Calculated properties

Q: What does DFT-PBEsol give for a sheet of HfZrSn2Se8 (-2.4% uniaxial strain in its plane, at right angles to a shortest lattice vector) (remark: without LO-TO splitting)?
A: The top zone-centre optical mode is 246 1/cm.

Task: estimate the PET-OMat-S (machine-learned potential) result for ordered HgSe0.75S0.25 [P-43m] (lattice parameters set to Cd4Se3S values) (remark: without LO-TO splitting).
Answer: top zone-centre optical mode 226 1/cm

Q: What does MACE-MPA-0 (machine-learned potential) give for CoRu2NiSi4 [Pm] (remark: without LO-TO splitting)?
A: The top zone-centre optical mode is 383 1/cm.

Task: estimate the DFT-PBE result for MgSnN2 [P3m1] (lattice parameters set to MgGeN2 values) (remark: without LO-TO splitting).
Answer: top zone-centre optical mode 740 1/cm

Q: What does PET-OMat-S (machine-learned potential) give for TaMo [Pm-3m] (remark: without LO-TO splitting)?
A: The top zone-centre optical mode is 221 1/cm.

Task: estimate the DFT-PBEsol result for ScInGaN3 [Imm2] (ε_biax = +2.4% in the (001) plane, all other strains zero) (remark: without LO-TO splitting).
Answer: top zone-centre optical mode 591 1/cm

Q: What does DFT-PBEsol give for ordered GaP0.75As0.25 [P-4m2] (remark: without LO-TO splitting)?
A: The top zone-centre optical mode is 381 1/cm.

Q: What does SevenNet-l3i5 (machine-learned potential) give for CuPt-ordered GaP0.5As0.5 (lattice parameters set to Al2PAs values) (remark: without LO-TO splitting)?
A: The top zone-centre optical mode is 328 1/cm.

Task: estimate the optB88-vdW result for TiRh [Pm-3m] (on the lattice of FeRh) (remark: without LO-TO splitting).
Answer: top zone-centre optical mode 230 1/cm

Task: estimate the PET-OMat-S (machine-learned potential) result for B2 YZn (remark: without LO-TO splitting).
Answer: top zone-centre optical mode 137 1/cm

Task: estimate the MACE-MPA-0 (machine-learned potential) result for KLaBiTaO6 [P4mm] (remark: without LO-TO splitting).
Answer: top zone-centre optical mode 699 1/cm

Q: What does DFT-PBEsol give for Al7P6As [Cm] (remark: without LO-TO splitting)?
A: The top zone-centre optical mode is 437 1/cm.

Q: What does DFT-PBEsol give for pyrite-type CdS2 [Pa-3] (+3% uniaxial strain along [111], other dimensions held) (remark: without LO-TO splitting)?
A: The top zone-centre optical mode is 481 1/cm.

Q: What does MACE-MPA-0+D3(BJ) (machine-learned potential) give for WMo3S8 [Pmm2] (remark: without LO-TO splitting)?
A: The top zone-centre optical mode is 484 1/cm.

Task: estimate the PBE+D3 result for B2PN [P-4m2] (biaxial ε_∥ = -1.6%, (001) plane) (remark: without LO-TO splitting).
Answer: top zone-centre optical mode 932 1/cm

Task: estimate the rigid-ion Morse (force field) result for Sc2ZnSiO6 [P2_1/c] (remark: without LO-TO splitting).
Answer: top zone-centre optical mode 853 1/cm

Task: estimate the PET-OMAD-S (machine-learned potential) result for Ga3As2Sb [I-4m2] (remark: without LO-TO splitting).
Answer: top zone-centre optical mode 245 1/cm

Task: estimate the GFN1-xTB (tight binding) result for BN [P-6m2] (ε_biax = +4.5% in the (0001) plane, all other strains zero) (remark: without LO-TO splitting).
Answer: top zone-centre optical mode 1008 1/cm
Measurements on unstrained BN (hexagonal, AA' stacking, P63/mmc) find a highest zone-centre phonon of 1367 cm⁻¹ (infrared spectroscopy).

Task: estimate the PET-OMat-S (machine-learned potential) result for Ni2AsI [R3m] (remark: without LO-TO splitting).
Answer: top zone-centre optical mode 262 1/cm

Q: What does LDA+U give for ZnO [F-43m] (-1% biaxial strain in the (111) plane) (remark: without LO-TO splitting)?
A: The top zone-centre optical mode is 437 1/cm.
Experimentally, unstrained ZnO (P63mc) has a highest zone-centre phonon of 551.7 cm⁻¹ (single crystal, 10 K, inelastic neutron scattering).

Q: What does DFT-PBEsol give for Mn3PO7 [R3m] (remark: without LO-TO splitting)?
A: The top zone-centre optical mode is 1017 1/cm.

Task: estimate the DFT (r2SCAN) result for a two-dimensional structure of InI3 (remark: without LO-TO splitting).
Answer: top zone-centre optical mode 175 1/cm

Q: What does DFT-PBE give for HgZnSTe [Pmm2] (ε_biax = +1.6% in the (001) plane, all other strains zero) (remark: without LO-TO splitting)?
A: The top zone-centre optical mode is 213 1/cm.

Task: estimate the SevenNet-0 (machine-learned potential) result for MgHg2ZnTe4 [Pmm2] (remark: without LO-TO splitting).
Answer: top zone-centre optical mode 231 1/cm

Q: What does DFT-PBEsol give for baddeleyite TiO2 (remark: without LO-TO splitting)?
A: The top zone-centre optical mode is 779 1/cm.
Experiment gives TiO2 (rutile, P42/mnm) a highest zone-centre phonon of 826 cm⁻¹ (Raman).

Task: estimate the AM05 result for wurtzite CuI [P6_3mc] (remark: without LO-TO splitting).
Answer: top zone-centre optical mode 153 1/cm
Experiment gives CuI (F-43m) a highest zone-centre phonon of 126 cm⁻¹ (300 K, inelastic neutron scattering).

Task: estimate the DFT-PBE result for SnSiO4 [P2] (remark: without LO-TO splitting).
Answer: top zone-centre optical mode 1039 1/cm

Q: What does DFT (LDA) give for cubic Ag2O (remark: without LO-TO splitting)?
A: The top zone-centre optical mode is 603 1/cm.
Measurements on Ag2O (Pn-3m) find a highest zone-centre phonon of 540 cm⁻¹ (powder, 300 K, far-infrared absorption).

Q: What does DFT (LDA) give for wurtzite BP (biaxial ε_∥ = -1%, (0001) plane) (remark: without LO-TO splitting)?
A: The top zone-centre optical mode is 844 1/cm.
Experimentally, unstrained BP (zinc blende, F-43m) has a highest zone-centre phonon of 794 cm⁻¹ (300 K, Raman scattering).

Q: What does MACE-MPA-0 (machine-learned potential) give for CaMgS2 [R-3m] (lattice parameters set to SrMgS2 values) (remark: without LO-TO splitting)?
A: The top zone-centre optical mode is 282 1/cm.

Q: What does DFT-PBEsol give for Sc2GaN3 [P-3m1] (biaxial ε_∥ = -0.5%, (0001) plane) (remark: without LO-TO splitting)?
A: The top zone-centre optical mode is 656 1/cm.

Q: What does PBE+D3(BJ) give for ordered Sn0.5Ge0.25Si0.25 [P-4m2] (remark: without LO-TO splitting)?
A: The top zone-centre optical mode is 322 1/cm.